Calculations on Hf<sub>2</sub>TiIr<sub>3</sub>Zn<sub>3</sub> (Cmcm) with r2SCAN yield a mean atomic volume of 16.2 Å³ per atom. As measured, MnPd2 (Pnma) has an ordered moment of 4 μB (orthorhombic, powder, for Mn, sample with 32 at% Mn, neutron diffraction). Calculations on MnPd<sub>2</sub> (Pnma) with r2SCAN yield a maximum on-site magnetic moment of 4.16 Bohr magnetons, a magnetization of 0.00 T, an absolute spin polarisation at the Fermi level of 0.00 % and an energy of the lowest non-ferromagnetic order relative to the ferromagnetic state of -87 meV per magnetic atom. Measurements on Hg2GeSe4 (I-4) find a volume of 25.93 Å³/atom (diffraction). Calculations on Hg<sub>2</sub>GeSe<sub>4</sub> (I-42m) with r2SCAN+rVV10 yield a mean atomic volume of 27.9 Å³ per atom. With r2SCAN+rVV10, we obtain for MgGe<sub>2</sub>P<sub>2</sub>Cl<sub>2</sub> (R-3m) a D<sub>calc</sub> of 3.20 g/cm^3, a signed distance to the hull of all other phases (positive above) of 16 meV per atom and an energy of cohesion of 3.76 eV/atom.